{"compound": "AsCa3InO3", "space_group": "P63/mmc", "method": "MACE-MPA-0 (machine-learned potential)", "lowest zone-centre optic mode frequency (negative when imaginary) [cm⁻¹]": -210.1}
{"compound": "RuPdSi2", "space_group": "Fm-3m", "system": "on the lattice of RuPdGa2", "method": "PBEsol+SOC", "near-Fermi-level density of states (DOS, window half-width ≈ 0.2 eV) [states/eV per atom]": 0.945, "Fermi-surface average of vF [10⁵ m/s]": 3.689}
{"compound": "BaBi10Sr", "space_group": "C2/m", "system": "shear strain of +6.75% between the [010] and [100] directions", "method": "GGA-PBEsol", "lowest zone-centre optic mode frequency (negative when imaginary) [cm⁻¹]": 17.78}
{"compound": "MgTi5", "space_group": "P-6m2", "system": "external pressure of 10 GPa", "method": "r²SCAN", "remark": "without LO-TO splitting", "ω_max(Γ) [cm⁻¹]": 322}
{"compound": "AuCuIn4", "space_group": "P4/mmm", "method": "HSEsol", "lowest zone-centre optic mode frequency (negative when imaginary) [cm⁻¹]": 69.93}
{"compound": "GaTi2Zn", "space_group": "I4/mmm", "method": "LAK", "near-Fermi-level density of states (DOS, window half-width ≈ 0.2 eV) [states/eV per atom]": 0.825, "Fermi-surface average of vF [10⁵ m/s]": 3.028}
{"compound": "B1 gallium phosphide", "method": "PET-MAD-S 1.6 (machine-learned potential)", "cell volume per atom [Å^3/atom]": 16.7, "experimental value": "GaP (F-43m): volume = 20.24 Å³/atom (diffraction)"}
{"compound": "Ba2SH2", "space_group": "P-3m1", "method": "GGA-PBEsol", "compression modulus [GPa]": 37}
{"compound": "BaBiNiO6", "space_group": "P312", "system": "in the unit cell of BaPtBiO6", "method": "HSE", "net magnetic moment μ [μ_B/atom]": 0.11}
{"compound": "AuCu2SbS4", "space_group": "I-42m", "system": "+2% uniaxial strain along [001]", "method": "r2SCAN+SOC", "calculated energy band gap [eV]": 0.00}
{"compound": "CGe2Si5", "space_group": "P3m1", "system": "shear strain of +1.5% between the [11-20] and [1-100] directions", "method": "MACE-MPA-0 (machine-learned potential)", "lowest zone-centre optic mode frequency (negative when imaginary) [cm⁻¹]": 73.31}
{"compound": "As4IrNiRu2Sr2", "space_group": "C222", "system": "-2.4% equibiaxial strain in (010)", "method": "GGA-PBEsol", "remark": "without LO-TO splitting", "ω_max(Γ) [cm⁻¹]": 295}
{"compound": "PdSe2Br6", "space_group": "P-1", "system": "at 4 GPa", "method": "HSE06+D3", "calculated Eg^dir [eV]": 2.069}
{"compound": "AsGa4Sb3", "space_group": "I-42m", "method": "r²SCAN", "remark": "without LO-TO splitting", "ω_max(Γ) [cm⁻¹]": 242}
{"compound": "K5H4I", "space_group": "Immm", "method": "DFT-LDA", "remark": "doubtful", "average electron effective mass [m_e]": 0.68}
{"compound": "calcium indate", "space_group": "Cmcm", "system": "ε_biax = +1.5% in the (100) plane, all other strains zero", "method": "SevenNet-l3i5+D3(BJ) (machine-learned potential)", "remark": "without LO-TO splitting", "ω_max(Γ) [cm⁻¹]": 576}
{"compound": "CdMg2O4Zn", "space_group": "I-4", "method": "DFT-LDA", "cell volume per atom [Å^3/atom]": 12.5}
{"compound": "NaHS", "space_group": "P21/m", "method": "DFT-LDA", "lowest zone-centre optic mode frequency (negative when imaginary) [cm⁻¹]": 76.41}
{"compound": "MgTe5Zn4", "space_group": "I-4", "method": "B3PW91", "calculated Eg^dir [eV]": 2.652}
{"compound": "barium aluminum niobate", "space_group": "Fm-3m", "method": "HSE", "lowest zone-centre optic mode frequency (negative when imaginary) [cm⁻¹]": 137.9}
{"compound": "Mo2NiPt", "space_group": "P4/mmm", "method": "GGA-PBEsol", "single-crystal elastic constant C44 [GPa]": 178.9, "intraband plasma frequency ωp (isotropic average) [eV]": 5.902, "Drude plasma frequency for light polarized in the basal plane [eV]": 6.039, "Drude plasma energy ħω_p along the c axis [eV]": 5.616, "directionally averaged resistivity–mean free path product [10⁻¹⁶ Ω m²]": 7.353, "ρ0λ within the basal plane [10⁻¹⁶ Ω m²]": 7.202}
{"compound": "Al3GaP2As2", "space_group": "Amm2", "system": "+1.6% uniaxial strain along [100], other dimensions held", "method": "r2SCAN+D3(BJ)", "calculated energy band gap [eV]": 1.56}
{"compound": "NbTaTi", "space_group": "P3m1", "method": "r²SCAN", "cell volume per atom [Å^3/atom]": 17.7}
{"compound": "AgLa2Pt", "space_group": "P4/mmm", "method": "PET-OMat-S (machine-learned potential)", "lowest zone-centre optic mode frequency (negative when imaginary) [cm⁻¹]": 43.96}